Computed values

We ran HISS on tetragonal Zr5TaSi4 in P4/m and found that its density of states within about 0.2 eV of the Fermi level is 0.463 states/eV per atom.

When rhombohedral Ca2Rh3As in R-3m (+1% biaxial strain in (0001), no Poisson relaxation) is calculated with DFT-PBEsol, the density of states within about 0.2 eV of the Fermi level is 0.535 states/eV per atom, the energy relative to the unstrained cell is 3.112 meV/atom and the mean in-plane stress, positive in tension is 2.792 GPa.

When tetragonal LaRu2GeSi in I4mm (fixed LaCo2GeSi cell) is calculated with DFT-PBEsol, the density of states within about 0.2 eV of the Fermi level is 0.573 states/eV per atom, the Drude plasma energy (mean over directions) is 4.707 eV, the Drude plasma energy (in the basal plane) is 4.021 eV, the Drude plasma energy (along c) is 5.842 eV, the resistivity times mean free path, ρλ (mean over directions) is 11.83 10⁻¹⁶ Ω m² and the resistivity times mean free path, ρλ (in the basal plane) is 14.93 10⁻¹⁶ Ω m².

We ran LDA+U on rhombohedral ordered Cd0.25Zn0.75Se in R3m (under an applied pressure of 3 GPa) and found that its calculated band gap is 0.7 eV. Measurements on Cd0.25Zn0.75Se (alloy, F-43m) find a band gap of 2.46 eV (film, 15 K, photoluminescence).

When tetragonal Nb5Mo3 in P4/mmm is calculated with DFT-PBEsol (remark: without LO-TO splitting), the highest zone-center phonon is 257 cm⁻¹.

We ran DFT-PBEsol on PtSnS in Pca21 and found that its volume is 19 Å³ per atom.

When monoclinic CaTiF5 in C2/c is calculated with r2SCAN+rVV10, the magnetic moment is 0.1 μB per atom.

We ran SOGGA on monoclinic Sr2PN in Cm and found that its volume is 25 Å³ per atom.

When orthorhombic Sr2Ru4Si3Ge in Amm2 (under an applied pressure of 5 GPa) is calculated with MACE-MPA-0 (machine-learned potential), the lowest optical phonon at the zone centre (negative if imaginary) is 103.6 cm⁻¹.

When trigonal TiSiC2 in P3m1 (under an applied pressure of 6 GPa) is calculated with DFT-PBEsol, the calculated band gap is 1.0 eV.

We ran DFT (LDA) on trigonal Ir2Si3 in P-3m1 and found that its bulk modulus is 229 GPa.

When trigonal Ti3S2Se4 in P3m1 (biaxially strained by -1% in the (0001) plane) is calculated with BEEF-vdW, the density of states within about 0.2 eV of the Fermi level is 0.300 states/eV per atom, the energy relative to the unstrained cell is 2.083 meV/atom and the mean in-plane stress, positive in tension is -1.249 GPa.